DFT results

Task: estimate the DFT (r2SCAN) result for RuPd7 (P63/mmc).
Answer: calculated band gap 0.00 eV

Q: What does DFT (r2SCAN) give for monoclinic SrSn5As4 (P2/m, #10)?
A: The formation energy is -0.32 eV/atom.

Q: What does DFT (r2SCAN) give for cubic RhCuAl2 (Fm-3m, #225)?
A: The net magnetic moment is 0.00 μB/atom.

Task: estimate the DFT (r2SCAN) result for cubic LiPt4Sn7 (211) (P-43m, #215).
Answer: surface energy 0.85 J/m2

Q: What does DFT (r2SCAN) give for YScMg6 (P-43m)?
A: The bulk modulus is 40 GPa.

Task: estimate the r2SCANh result for trigonal Sr3Pr4O9 (P-3m1, #164).
Answer: formation energy -3.33 eV/atom

Q: What does DFT (r2SCAN) give for hexagonal CdGa3As3Te (P63mc, #186)?
A: The net magnetic moment is 0.00 μB/atom.

Q: What does DFT (r2SCAN) give for v_O[0] in monoclinic KMg2V4Si8O24 (P2, #3) (O-rich)?
A: The formation energy is 5.55 eV.

Q: What does DFT (r2SCAN) give for MoGa2 (Fddd)?
A: The density is 8.61 g/cm³, the energy above competing phases is 84 meV/atom, the cohesive energy is 3.87 eV/atom and the states at Fermi level is 0.41 per eV per atom.

Task: estimate the r2SCAN+rVV10 result for the (10-1) surface of Sr9Bi2Te6 (P21/c).
Answer: ionization energy 3.79 eV

Task: estimate the r2SCAN+D4 result for Zr3P2SeI (R3m).
Answer: net magnetic moment 0.00 μB/atom

Q: What does DFT (r2SCAN) give for tetragonal KCuSe2 (P4/mbm, #127)?
A: The density is 4.16 g/cm³, the energy above competing phases is 30 meV/atom and the cohesive energy is 3.13 eV/atom.

Q: What does DFT (r2SCAN) give for cubic MnCu7 (111) (Fm-3m, #225) (remark: on the Cu side of (111), next to Cu)?
A: The barrier to splitting gaseous H2 in r2SCAN is 0.28 eV, the energy of H2's fragments side by side in r2SCAN is -0.38 eV and the transition-state energy for splitting H2 in r2SCAN is 0.28 eV.

Q: What does hybrid DFT (HSE06) give for tetragonal Na2CaAl2SiO4(PO4)2 (I41/acd, #142)?
A: The calculated band gap is 7.26 eV.

Task: estimate the r2SCAN+rVV10 result for the (01-12) surface of Cu2HfI6 (P-3).
Answer: surface energy 0.12 J/m2

As measured, BaSnO3 (Pm-3m) has a smallest direct gap of 3.1 eV (cubic perovskite, single crystal, optical transmission), a band gap of 3.1 eV (perovskite) and a density of 7.232 g/cm³ (perovskite type, X-ray cell volume).
Q: What does hybrid DFT (HSE06) give for cubic BaSnO3?
A: The calculated least direct gap is 3.05 eV, the calculated band gap with spin-orbit coupling is 2.61 eV, the density is 7.21 g/cm³ and the energy above competing phases is -27 meV/atom.

Measurements on BeAl2O4 (Pnma) find a shear modulus of 160 GPa (single crystal, aggregate average of measured single-crystal elastic constants) and a Young's modulus of 470 GPa (chrysoberyl, single crystal, approximate value).
Task: estimate the r2SCAN+rVV10 result for orthorhombic BeAl2O4 (Pnma, #62).
Answer: shear modulus 165 GPa and Young's modulus 403 GPa

Task: estimate the hybrid DFT (HSE06) result for cubic NaCa4B3N6 (Im-3m, #229).
Answer: calculated band gap 3.21 eV

Q: What does hybrid DFT (HSE06) give for rhombohedral RbKSn2O3 (R-3m, #166)?
A: The calculated band gap is 1.69 eV.

Q: What does DFT (r2SCAN) give for cubic Ni6GaGe (Fm-3m, #225)?
A: The volume is 11.1 Å³/atom.

Task: estimate the r2SCAN+rVV10 result for rhombohedral Th3As4 (R-3m, #166).
Answer: formation energy -1.28 eV/atom

Q: What does DFT (r2SCAN) give for the (511) surface of Zn12As7Te2 (Cm)?
A: The surface energy is 0.47 J/m2.

Q: What does DFT (r2SCAN) give for CdScO2 (R-3m)?
A: The bulk modulus is 122 GPa.

Task: estimate the DFT (r2SCAN) result for the (10-17) surface of Zr5N6 (P63/mmc).
Answer: surface energy 1.85 J/m2